First-principles data

Nb6CN5 (P-31m, trigonal) by r²SCAN -> cell parameter a 5.181 Å, c 5.535 Å, mass per unit volume 8.251 g cm⁻³, ⟨dNN⟩ 2.209 Å
Cd5S3Se2 (I-4m2, tetragonal), -1% strain applied along the [001] axis by HSE06 -> cell parameter a 4.253 Å, c 29.62 Å, mass per unit volume 5.059 g cm⁻³, ⟨dNN⟩ 2.583 Å, shortest Cd–X distance (X in the first shell) 2.556 Å, longest Cd bond length in the first coordination shell 2.645 Å
RuB (P-6m2, hexagonal) by r²SCAN -> cell parameter a 2.861 Å, c 2.846 Å, mass per unit volume 9.211 g cm⁻³, ⟨dNN⟩ 2.180 Å [experiment: a = 2.852, c = 2.855 Å (WC type)]
InAg2Y (I4/mmm, tetragonal) by r²SCAN -> cell parameter a 4.916 Å, c 6.953 Å, mass per unit volume 8.291 g cm⁻³, ⟨dNN⟩ 3.010 Å, avg. distance from Ag to its 8 NNs 3.010 Å
ZnCdMg2Te4 (P-4m2, tetragonal), 1.5 GPa by r²SCAN -> cell parameter a 4.468 Å, c 12.71 Å, mass per unit volume 4.822 g cm⁻³, ⟨dNN⟩ 2.723 Å, shortest Cd–X distance (X in the first shell) 2.798 Å, longest Cd bond length in the first coordination shell 2.798 Å
AuMg2Ba (R3m, rhombohedral) by r²SCAN -> cell parameter a 4.842 Å, c 17.88 Å, mass per unit volume 5.255 g cm⁻³, ⟨dNN⟩ 2.963 Å
GaRuMg (I4mm, tetragonal) by PBEsol -> cell parameter a 3.177 Å, c 9.030 Å, mass per unit volume 7.111 g cm⁻³, ⟨dNN⟩ 2.591 Å
LaK2RbCl6 (R3, rhombohedral) by r²SCAN -> cell parameter a 7.835 Å, mass per unit volume 2.372 g cm⁻³, ⟨dNN⟩ 2.909 Å, shortest Cl–X distance (X in the first shell) 2.805 Å, longest Cl bond length in the first coordination shell 3.217 Å
BiSc2LiO6 (R3, rhombohedral) by r²SCAN -> cell parameter a 5.374 Å, c 14.53 Å, mass per unit volume 5.507 g cm⁻³, ⟨dNN⟩ 2.067 Å, avg. distance from Sc to its 6 NNs 2.134 Å
Nb2N (R-3m, rhombohedral), 8 GPa by r²SCAN -> cell parameter a 3.009 Å, c 15.12 Å, mass per unit volume 8.393 g cm⁻³, ⟨dNN⟩ 2.164 Å, mean Nb-site bond distance (CN = 3) 2.164 Å [experiment: Nb2N (hexagonal close-packed, P63/mmc) at ambient pressure: density 8.08 g/cm³ (pycnometry)]
n = 2 Ruddlesden–Popper Ti2Sr3O7, (001) in-plane biaxial strain of +0.8% by r²SCAN -> cell parameter a 3.933 Å, c 20.24 Å, mass per unit volume 4.992 g cm⁻³, ⟨dNN⟩ 2.111 Å, shortest Ti–X distance (X in the first shell) 1.942 Å, longest Ti bond length in the first coordination shell 1.976 Å [experiment: unstrained Ti2Sr3O7 (I4/mmm): a = 3.903 Å]
InGa3N4 (Pmm2) by r²SCAN -> cell parameter a 3.261 Å, lattice parameter b 6.561 Å, c 4.632 Å, mass per unit volume 6.367 g cm⁻³, ⟨dNN⟩ 1.975 Å, shortest Ga–X distance (X in the first shell) 1.944 Å
AlGa2PAs2 (I-4m2, tetragonal), 0.5 GPa by r²SCAN -> cell parameter a 3.951 Å, c 16.75 Å, mass per unit volume 4.410 g cm⁻³, ⟨dNN⟩ 2.409 Å, shortest Al–X distance (X in the first shell) 2.436 Å, longest Al bond length in the first coordination shell 2.436 Å
MgRaPH (P3m1, trigonal), (0001) in-plane biaxial strain of +1% by r²SCAN -> cell parameter a 4.512 Å, c 5.254 Å, mass per unit volume 5.061 g cm⁻³, ⟨dNN⟩ 2.278 Å, shortest Mg–X distance (X in the first shell) 1.906 Å, longest Mg bond length in the first coordination shell 1.906 Å
GaB3Sb2As2 (Cm), -2% uniaxial strain along [010] by r²SCAN -> cell parameter a 12.23 Å, lattice parameter b 3.608 Å, c 6.548 Å, mass per unit volume 5.776 g cm⁻³, ⟨dNN⟩ 2.187 Å, shortest B–X distance (X in the first shell) 2.102 Å
TlRb3Cl4 (I4/mmm, tetragonal) by r²SCAN -> cell parameter a 6.562 Å, c 13.12 Å, mass per unit volume 3.541 g cm⁻³, ⟨dNN⟩ 3.264 Å, avg. distance from Rb to its 6 NNs 3.286 Å